Computed values

Compound  Space group  System  Method  Remark  Ionization potential [eV]  lab value
AsSbSeTe2  R3m  sheet, 1 layer  PW91  doubtful  4.81  -
In3Al3P3Sb2As  P31m  (10-10) surface, 18.9 Å film  LDA  -  4.60  -
In2GaSe2S  Cm  sheet, 2 layers  PBE+D3  doubtful  5.62  -
TaVO5  P21/m  (010) surface, 5.6 Å film  PBE  -  6.90  -
3R-WS<sub>2</sub>  R3m  2D form, 2L  PBE  doubtful  5.19  WS2 (R3m): ionisation energy = 5.74 eV (film, 1 layer)
BiSb  P2/m  (001) surface, 6.4 Å film  PBEsol  doubtful: the k-points may have missed a band edge, or a crossing of bands  3.79  -
Tl<sub>3</sub>AsSe<sub>2</sub>S (010) surface  Cm  d<sub>slab</sub> = 9.6 Å  PBEsol  -  4.74  -
Ge4Si3C  P3m1  (11-20) surface, 7.5 Å film  LDA  -  4.75  -
Ga2O3  -  (100) film, about 12 Å thick  rSCAN  -  7.45  -
Al2AsSb  R3m  (11-20) surface, 12.7 Å film  PBE  -  4.96  -
ordered AlP<sub>0.5</sub>As<sub>0.25</sub>Sb<sub>0.25</sub> (010) surface  Cm  d<sub>slab</sub> = 8.1 Å  PBE+D3(BJ)  -  5.17  -
BiSbSeTe<sub>2</sub>  C2/m  2D form, 1 ML  LDA  -  5.35  -
CdHg2Te3  -  (010) film, about 14 Å thick ({110} on the underlying cubic axes)  HSE06  -  5.46  -
Si (001) surface  -  film thickness: 5.4 Å, termination: H  PW91  -  5.43  -
ordered LaGa<sub>0.5</sub>Al<sub>0.5</sub>O<sub>3</sub> (100) surface  I4/m  d<sub>slab</sub> = 8.1 Å  revPBE+D3(BJ)  -  6.01  -
Bi<sub>2</sub>Te<sub>2</sub>Se  R-3m  2D form, 2L  PBE+D3(BJ)  -  5.07  -
HfSiO<sub>4</sub> (110) surface  F-43m  d<sub>slab</sub> = 8.7 Å  LDA  -  5.88  -
ordered Na<sub>0.5</sub>Li<sub>0.5</sub>Cl (11-20) surface  R-3m  d<sub>slab</sub> = 9.4 Å  HSE06@PBE  -  7.37  -
Sn<sub>3</sub>S<sub>4</sub>Se<sub>2</sub>  C2/m  2D form, 2L  rVV10  -  6.18  -
GaAs  -  (110)-oriented film, roughly 8 Å in thickness, outermost As sites occupied by P  LDA  -  5.37  -
1T-Li<sub>2</sub>MnO<sub>2</sub> (0001) surface  -  d<sub>slab</sub> = 5.2 Å  PBEsol  -  1.70  -
KYF<sub>4</sub> (11-20) surface  R-3m  d<sub>slab</sub> = 7.9 Å  PBEsol  -  7.65  -
GeSc<sub>2</sub>Se<sub>2</sub>Te<sub>2</sub> (100) surface  Imm2  d<sub>slab</sub> = 14.0 Å  PBEsol  -  4.49  -
CsSrBr<sub>3</sub> (001) surface  Pnma  d<sub>slab</sub> = 4.0 Å  PBEsol  -  6.08  -